First-principles data

| compound | space group | case | method | result | experimental value |
|---|---|---|---|---|---|
| titanium nitride fluoride | #129 | - | r²SCAN | formation energy -2.50 eV/atom | - |
| Sn2KBr5 | #140 | - | r²SCAN+rVV10 | net magnetic moment 0.00 μB/atom | - |
| S2Br | #50 | - | r²SCAN+D4 | net magnetic moment 0.00 μB/atom | - |
| Cs2KTiF6 | I4/mmm | - | HSE | calculated least direct gap 3.30 eV; density 4.00 g/cm³ | - |
| BiPbRb | #20 | - | r²SCAN | density 6.82 g/cm³; cohesive energy 2.34 eV/atom | - |
| 1T-Gd2CBr2 | - | - | PBE+D3 | calculated band gap 0.33 eV | - |
| Be7BP3 | #38 | - | r²SCAN | net magnetic moment 0.00 μB/atom | - |
| GdSr2NaTe4 | #119 | - | r²SCAN+rVV10 | formation energy -1.74 eV/atom | - |
| MnSrSi2O6 | #15 | kelvin: 600 | PBEsol+DMFT on the frontier bands at 600 K, paramagnetic | paramagnet's gap by DMFT on the frontier bands 6.1 eV; paramagnet's lasting local moment along one axis by DMFT on the frontier bands 5 μB; instantaneous local moment along one axis by DMFT on the frontier bands 5 μB | - |
| NbOsLi2O6 | #7 | - | r²SCAN | formation energy -2.14 eV/atom | - |
| Zn3Y3N5 | #160 | - | r²SCAN | formation energy -1.10 eV/atom | - |
| Ir2MgCe2Li2 | #65 | - | r²SCAN | largest atomic moment 0.14 μB; magnetisation 0.05 T; size of the spin polarisation at Fermi level 7 %; lead of parallel spins over the best other order 5 meV per magnetic atom | - |
| ScKS2 | #166 | - | r²SCAN | density 2.67 g/cm³; cohesive energy 4.73 eV/atom | - |
| BiRhTe2 | P21/m | - | r²SCAN+rVV10 | density 8.02 g/cm³; energy above competing phases 131 meV/atom; cohesive energy 3.62 eV/atom; states at Fermi level 0.19 per eV per atom | - |
| CrMgB4 | #191 | - | r²SCAN | volume 8.7 Å³/atom | - |
| FeCoRh3Sn | I4/mmm | - | r²SCAN | bulk modulus 198 GPa | - |
| NiMn2Li3As3 | #129 | transition: Néel | PBE force theorem, Monte Carlo | Néel temperature by the force theorem 310 K | - |
| CoCaRbH6 | #216 | - | r²SCAN | volume 11.8 Å³/atom | - |
| FeK2O3 | #15 | - | r²SCAN+U | formation energy -1.60 eV/atom | - |
| Ru2ThSi2 | #139 | - | GGA-PBE | formation energy -0.93 eV/atom | - |
| BeBaSi2O6 | #4 | - | r²SCAN | density 4.11 g/cm³; energy above competing phases 33 meV/atom; cohesive energy 6.35 eV/atom | - |
| Al2TiSi | #129 | - | GGA-PBE | bulk modulus 112 GPa | - |
| Ni3V2Ta4Si3 | #38 | - | r²SCAN | formation energy -0.55 eV/atom | - |
| KRuO3 | P63/mmc | - | r²SCAN | largest altermagnetic splitting 0.08 eV; lead of the best altermagnetic order over the best other 47.4 meV per magnetic atom | - |
| CuTi6Ge2 | #189 | - | r²SCAN | volume 15.9 Å³/atom | - |
| CsMgP | P4/nmm | - | r²SCAN+rVV10 | formation energy -0.81 eV/atom | - |
| RhMnKS3 | #166 | - | r²SCAN | formation energy -1.00 eV/atom | - |
| Rb3FeSe2I2 | I-4m2 | - | r²SCAN+rVV10 | largest atomic moment 3.49 μB; magnetisation 0.00 T; lead of parallel spins over the best other order -397 meV per magnetic atom | - |
| HgLiCsS2 | #119 | - | G0W0 with spin-orbit coupling | calculated band gap 2.70 eV | - |
| Zr4I5Br3 | #6 | - | HSEsol | calculated band gap 0.81 eV | - |
| LiOH·H2O | #38 | - | r²SCAN | volume 7.7 Å³/atom | LiH3O2 (C2/m): volume = 7.59 Å³/atom (diffraction) |
| MoScB4 | #63 | - | r²SCAN | volume 9.1 Å³/atom | - |